DFT results

PBE+D3(BJ) predicts that ordered GaTe0.5Se0.5 [P-6m2] (P-6m2 order with 30% unlike pairs) has a lattice parameter along the a axis of 3.934 angstrom, a lattice parameter c of 16.28 angstrom, a density of 5.266 g cm⁻³ and an avg. NN distance rNN of 2.511 angstrom. DFT-PBEsol predicts that γ-silicon nitride (-1.6% biaxial strain in the (110) plane) has a CBM effective mass of 0.39 m0. Experimentally, Si3N4 (amorphous) has an electron mass of 0.5 m_e (film, approximate value). GFN1-xTB (tight binding) gives ordered Ga0.5Al0.5P [P-4m2] (+1% biaxial strain in the (001) plane) a volume of 22.1 Å³/atom. DFT (LDA) predicts that SnSi2O6 [C2] (-2.4% biaxial strain in the (100) plane) has a theoretical minimum direct energy gap of 3.468 eV. DFT-PBEsol predicts that Ba2ZrPbO6 [P4/mmm] (+1% uniaxial strain along [110]) has a total energy per atom referenced to zero strain of 0.858 meV atom⁻¹ and a uniaxial stress (tension positive) of 1.978 GPa. DFT (LDA) gives Pb2ZnBr6 [I4/mmm] a CBM effective mass of 0.26 m0. r2SCAN+D3(BJ) gives PtTe2 [P-3m1] a min. optical phonon freq. at Γ (imag. as negative) of 105.9 cm^-1. DFT-r2SCAN predicts that hP12-tungsten diboride [P63/mmc] (-0.8% biaxial strain in the (10-10) plane) has a lattice parameter c of 13.87 angstrom, a density of 12.57 g cm⁻³, an avg. NN distance rNN of 1.929 angstrom, a minimum first-shell coordination distance d_min of W of 2.205 angstrom, a longest W bond length in the first coordination shell of 2.361 angstrom and a strain component in the direction normal to (10-10) of 0.425 %. In the lab, unstrained WB2 (P63/mmc) shows a = 2.983, c = 13.879 Å (X-ray diffraction). In the lab, unstrained WB2 (phase not stated) shows a density of 13 g/cm³. DFT-PBEsol predicts that perovskite rubidium manganese fluoride [Pm-3m] has a CBM effective mass of 0.47 m0. DFT-PBEsol gives Zn2HgTe3 [I-4m2] a CBM effective mass of 0.04 m0. DFT (LDA) predicts that rutile HfO2 [P42/mnm] has a theoretical band gap of 3.82 eV. Experimentally, HfO2 (phase not stated) has a band gap of 5.5 eV. DFT-PBEsol gives HfMoSi [Pnma] an electronic density of states near the Fermi level (within about 0.4 eV) of 0.433 states/eV per atom.